At the PBEsol level, GaAlBi2 in P3m1 (+1% biaxial strain in the (0001) plane) shows a strain normal to the (0001) plane of -0.497 %.

At the PBE level, In2O3 in Pnma shows a volume of 12.7 Å³ per atom. In the lab, In2O3 (R-3c) shows a volume of 12.61 Å³/atom (diffraction).

According to LDA, an ultrathin sheet of Sb2Se3 has an ionization energy of 5.45 eV.

At the PBEsol0 level, Y4InN5 in R-3m (on the lattice of Sc4InN5) shows a calculated band gap of 1.92 eV.

According to SCAN, wüstite (FeO) (initial symmetry I4/mmm) has a magnetic moment of 2.00 μB per atom.

At the HSE06@PBE level, Cs2CdTe2O6 in R-3m shows a calculated band gap of 4.79 eV.

According to PBEsol, B2NP in R3m has a lowest optical phonon at the zone centre (negative if imaginary) of 289.7 cm⁻¹.

At the PBE level, TaNbC in P-3m1 ((11-20) biaxial strain, ε = +1.5%) (remark: without LO-TO splitting) shows a highest zone-center phonon of 631 cm⁻¹.

According to MACE-MPA-0 (machine-learned potential), BeZn2 in Amm2 has a lowest optical phonon at the zone centre (negative if imaginary) of 66.40 cm⁻¹.

At the optB86b-vdW level, hexagonal Ta5Si3 in P63/mcm shows a calculated band gap of 0.00 eV. Experimentally, it has a band gap of 0 eV (hexagonal, metallic, no gap).

At the r2SCAN level, MoIrSiGe in Pmm2 shows a lattice constant a of 3.033 Å, a lattice constant b of 4.285 Å, a lattice constant c of 12.93 Å, a density of 11.53 g/cm³, a mean distance to the nearest neighbour of 2.602 Å and a shortest distance from Si to its first shell of neighbours of 2.580 Å.

According to PBEsol, Ag3Cu3Sn2 in Pm has a calculated band gap of 0.00 eV.

At the SevenNet-l3i5 (machine-learned potential) level, WRuIr2O8 in Pmmm shows a volume of 11.3 Å³ per atom.

At the PBEsol level, W2Mo in Fmmm shows a lattice constant a of 3.148 Å, a lattice constant b of 4.451 Å, a lattice constant c of 13.37 Å, a density of 16.44 g/cm³ and a mean distance to the nearest neighbour of 2.725 Å.

According to PET-OMAD-S (machine-learned potential), Tl3AsS3 in R3m (+4.5% shear strain between [0001] and [11-20]) has an energy relative to the unstrained cell of 1.195 meV/atom and a shear stress of 0.332 GPa.

According to LDA, Zn6SnO8 in Fm-3m has an electron effective mass of 0.22 electron masses.

According to PBEsol, In2AlAs3 in P3m1 (cell parameters taken from In2AlSb3) has a bulk modulus of 18 GPa.

At the PBE level, Hg3PbTe4 in Cm (remark: doubtful: it includes the strain energy of another functional's geometry) shows a formation energy of -0.17 eV per atom.

At the MACE-MPA-0 (machine-learned potential) level, ZrGeO4 in P4/nbm shows a volume of 10.7 Å³ per atom. As measured, ZrGeO4 (I41/a) has a volume of 10.41 Å³/atom (diffraction).

At the PBEsol level, InGaBi2 in R3m shows a volume of 34.8 Å³ per atom.

At the SCAN level, MgW in Cmmm ((001) biaxial strain, ε = -1.5%) shows a volume of 16.0 Å³ per atom. Experiment gives unstrained MgW (P2/c) a volume of 32.58 Å³/atom (diffraction).

At the MACE-MPA-0+D3(BJ) (machine-learned potential) level, ordered WS1.5Te0.5 in Imm2 shows a bulk modulus of 58 GPa.

At the PBEsol level, Li3LaBi2 in P-3m1 (-1% biaxial strain in the (0001) plane) shows an energy relative to the unstrained cell of 1.590 meV/atom and a mean in-plane stress, positive in tension of -0.934 GPa.

According to revPBE, NbP in Fm-3m has a calculated band gap of 0.00 eV. As measured, NbP (I41md) has a band gap of 0 eV (a metal, no gap).